PBEsol gives a 2D form of GeSb$_{2}$Te$_{4}$ a unit-cell parameter a of 4.192 angstrom, a mean nearest-neighbour (NN) spacing of 2.949 angstrom and a thickness excluding van der Waals radii of 10.92 angstrom.

MACE-MPA-0+D3(BJ) (machine-learned potential) gives Mg$_{3}$ZnO$_{4}$ (P4/mmm, No. 123) a V/N of 9.5 Å³/atom.

LDA predicts that Cs$_{3}$Sr (Pm$\bar{3}$m, No. 221) has a V/N of 77.8 Å³/atom.

LDA predicts that In$_{2}$GaAlN$_{4}$ (R3m, No. 160) has a ΔE$_{f}$ of -0.77 eV atom⁻¹.

mBJ gives GeSi$_{4}$ (R3m, No. 160) (+1% (10$\bar{1}$0) biaxial strain) a hole conductivity effective mass (directional harmonic mean) of 0.232 mₑ.

GLLB-SC gives RbNaF$_{2}$ (R$\bar{3}$m, No. 166) a calculated lowest direct band-gap energy E$_{dir}$ of 11.48 eV.

PBE+D3(BJ) predicts that BiCl$_{3}$ (P$\bar{3}$, No. 147) has a calculated E$_{gap}$ of 3.26 eV.

PBE+D3(BJ) gives Bi$_{2}$OSCl$_{2}$ (P$\bar{4}$m2, No. 115) a V/N of 21.7 Å³/atom.

GFN1-xTB (tight binding) gives InGa$_{2}$AlP$_{4}$ (P$\bar{4}$m2, No. 115) a V/N of 22.9 Å³/atom.

LDA predicts that HfPt$_{2}$NiSi$_{4}$ (Pm, No. 6) (remark: doubtful: it includes the strain energy of another functional's geometry) has a ΔE$_{f}$ of -0.55 eV atom⁻¹.

PBEsol predicts that Pt$_{2}$Ni$_{3}$ (I4/mmm, No. 139) has a calculated E$_{gap}$ of 0.00 eV.

GW (G0W0 from PBE) predicts that wurtzite ZnSe (+3% (0001) biaxial strain) has a calculated lowest direct band-gap energy E$_{dir}$ of 2.157 eV. As measured, unstrained ZnSe (wurtzite, P63mc) has a band gap of 2.8 eV (300 K, direct).

PET-OMAD-S (machine-learned potential) predicts that rhombohedral KNbO$_{3}$ (R3m, No. 160) (uniaxial strain ∥ [11$\bar{2}$0]: -1.6%) has a V/N of 12.8 Å³/atom. Experimentally, unstrained KNbO3 (P4mm) has a volume of 12.98 Å³/atom (diffraction).

PBE gives Ca$_{7}$Fe$_{4}$Pb$_{13}$ (P4/m, No. 83) a V/N of 27.9 Å³/atom.

PBE+D2 predicts that MnNiCl$_{2}$I$_{2}$ (Cm, No. 8) has a largest on-site spin moment of 4.270 Bohr magnetons.

LDA predicts that W$_{2}$Re$_{2}$SSe$_{7}$ (P3m1, No. 156) (remark: doubtful) has a near-Fermi-level density of states (DOS, window half-width ≈ 0.4 eV) of 0.406 states/eV per atom.

SevenNet-l3i5 (machine-learned potential) predicts that Cd2HfO4 (Pbam) has a Hill shear modulus of 43.24 GPa and an aggregate Young's modulus Y (VRH) of 114.7 GPa.

PBE predicts that Ge$_{3}$SiO$_{8}$ (C2, No. 5) (-0.8% (010) biaxial strain) has a V/N of 15.4 Å³/atom.

HSEsol gives Ti$_{2}$Nb$_{3}$CrN$_{6}$ (P3m1, No. 156) a largest on-site spin moment of 2.648 Bohr magnetons.

PBEsol gives beta-LiAl (Fd$\bar{3}$m, No. 227) (remark: without LO-TO splitting) a highest phonon wavenumber at q = 0 (without LO–TO splitting) of 368 1/cm.

EAM (force field) predicts that CuPt (P4/mmm) (+1.5% shear strain between [100] and [001]) has a strain energy E$_{s}$ of 0.799 meV atom⁻¹ and a shear stress τ of 1.281 GPa.

PBEsol gives RuCuAl$_{2}$ (P4/mmm, No. 123) (-2% (100) biaxial strain) a V/N of 12.9 Å³/atom.

LDA gives Ta$_{3}$Hf$_{3}$C$_{2}$N (P3, No. 143) (remark: doubtful: it includes the strain energy of another functional's geometry) a ΔE$_{f}$ of -0.91 eV atom⁻¹.

rev-vdW-DF2 predicts that FeTaS$_{4}$ (P$\bar{6}$m2, No. 187) ((0001) biaxial strain, ε$_{∥}$ = +4.5%, ε$_{⊥}$ = 0) has a magnetic moment of 0.26 Bohr magnetons per atom.